First-principles data

With r²SCAN, we obtain for niobium diantimonide [C2/m, no. 12] (biaxial ε_∥ = +0.8%, (010) plane) a d_max from Sb to its first coordination shell of 3.058 angstrom and a perpendicular strain ε_⊥ along the (010) normal of -0.589 %. As measured, BaZrO3 (Pm-3m) has a smallest direct gap of 4.89 eV (cubic perovskite, UV-visible transmittance). Calculations on cubic perovskite BZO (initial space group R3m) with HSE06@PBE yield a computed smallest valence-to-conduction band gap at the same k-point of 5.303 eV. In experiments on BP (F-43m), the volume is 11.77 Å³/atom (diffraction). Calculations on c-boron monophosphide with GGA-PBE yield a V/N of 11.9 Å³ per atom. Calculations on a 2D form of ordered PbS0.5Se0.5 with LDA (remark: doubtful) yield a computed electronic band gap of 1.19 eV. With r²SCAN, we obtain for TiPTe3 [R-3, no. 148] an average DOS within approximately ±0.2 eV of the Fermi level of 0.350 states/eV per atom, a spin polarization near the Fermi level of 23.29 % and a largest local spin magnetic moment μ_spin of 0.965 μ_B. Calculations on ordered Sn0.5Ge2.5N4 [Pm, no. 6] (biaxial ε_∥ = +2.4%, (001) plane) with GGA-PBEsol yield a V/N of 13.4 Å³ per atom. With GGA-PBE, we obtain for LaYGa2O6 [P4/mmm] (remark: doubtful) a hole eff. mass (directional harmonic avg.) of 0.876 m₀. Calculations on Hf3NbC4 [Pm-3m] (at 8 GPa) with r²SCAN yield a V/N of 11.8 Å³ per atom.